Computed values

Within HSE, 8H-carborundum is found to have a calculated smallest direct gap of 3.85 eV. In experiments on SiC (cubic, F-43m), the smallest direct gap is 6.0 eV (300 K).

bismuth indium oxide (BiInO4) (P2/c, No. 13) was studied in HSE, where its calculated smallest direct gap equals 1.18 eV and its calculated E_gap with SO coupling equals 1.22 eV.

gold tantalum oxide (AuTaO3) (C2/m, No. 12) was studied in HSE, where its calculated smallest direct gap equals 2.63 eV.

Within HSE, Lu6PtI10 (P-1) is found to have a calculated smallest direct gap of 1.53 eV and a calculated E_gap with SO coupling of 1.41 eV.

Within HSE, cesium yttrium oxide (CsYO2) (P6_3/mmc, No. 194) is found to have a calculated smallest direct gap of 4.50 eV, a calculated E_gap with SO coupling of 4.21 eV, a calculated density of 5.74 g/cc and an E_hull (compound itself excluded from the hull) of -25 meV per atom.

Within HSE, radium barium oxide (Ra4BaO5) (R-3m, No. 166) is found to have a calculated smallest direct gap of 3.75 eV.

Within HSE, Mg11ZnP4N4 (P1) is found to have a calculated smallest direct gap of 2.25 eV.

Within HSE, Cs2TeBrClF4 (C2/c, No. 15) is found to have a calculated smallest direct gap of 4.83 eV and a calculated E_gap with SO coupling of 4.71 eV.

NaGeB3 (Cmcm, No. 63) was studied in r²SCAN+rVV10, where its calculated smallest direct gap equals 0.71 eV.

zinc ruthenium fluoride (ZnRuF7) (Imma, No. 74) was studied in r²SCAN, where its calculated smallest direct gap equals 1.76 eV and its calculated E_gap with SO coupling equals 1.74 eV.

SrB2Se4 (P2_1/c, No. 14) was studied in HSE, where its calculated smallest direct gap equals 3.10 eV and its calculated E_gap with SO coupling equals 3.08 eV.

Within HSE, rock-salt SrS (Fm-3m) is found to have a calculated smallest direct gap of 3.96 eV and a calculated E_gap with SO coupling of 3.40 eV. In experiments on it, the smallest direct gap is 4.83 eV (NaCl type, single crystal, 2 K, direct gap at X point) and the band gap is 4.3 eV (face-centred cubic).

Ba3(O2)7 (C2/m, No. 12) was studied in r²SCAN+rVV10, where its calculated smallest direct gap equals 0.77 eV.

copper aluminum fluoride (CuAlF6) (C2/m, No. 12) was studied in HSE, where its calculated smallest direct gap equals 3.48 eV.

Within HSE, silver copper rhenium chloride (AgCuReCl6) (P2_1, No. 4) is found to have a calculated smallest direct gap of 2.34 eV and a calculated E_gap with SO coupling of 2.16 eV.

La2TaO4(PO4) (P2_1, No. 4) was studied in HSE, where its calculated smallest direct gap equals 6.51 eV and its calculated density equals 6.17 g/cc.

Within HSE, barium strontium oxide (BaSrO2) (R-3m, No. 166) is found to have a calculated smallest direct gap of 4.00 eV and a calculated E_gap with SO coupling of 3.94 eV.

magnesium zinc beryllium telluride (MgZn2BeTe4) (I-42m, No. 121) was studied in HSE, where its calculated smallest direct gap equals 2.75 eV.

PbBi4Ge5O18 (Pm, No. 6) was studied in r²SCANh, where its calculated smallest direct gap equals 3.22 eV and its calculated density equals 6.53 g/cc.

Within HSE, bismuth magnesium tantalum oxide (BiMgTaO6) (P4_2nm, No. 102) is found to have a calculated smallest direct gap of 2.69 eV.

zinc telluride (Zn3Te4) (C2/c, No. 15) was studied in HSE, where its calculated smallest direct gap equals 2.18 eV.

Within HSE, olivine cadmium orthogermanate is found to have a calculated smallest direct gap of 2.83 eV, a calculated E_gap with SO coupling of 2.83 eV, a calculated density of 6.21 g/cc and an E_hull (compound itself excluded from the hull) of -41 meV per atom. Experiment gives it a band gap of 3.15 eV (powder, photoelectrolysis spectra) and a density of 6.4 g/cm³ (olivine, direct density measurement).

Ba7Zr(BO3)6 (R-3, No. 148) was studied in HSE, where its calculated smallest direct gap equals 5.86 eV.

Ba2AgO(PO4) (Pbcm, No. 57) was studied in HSE, where its calculated smallest direct gap equals 3.50 eV and its calculated E_gap with SO coupling equals 3.49 eV.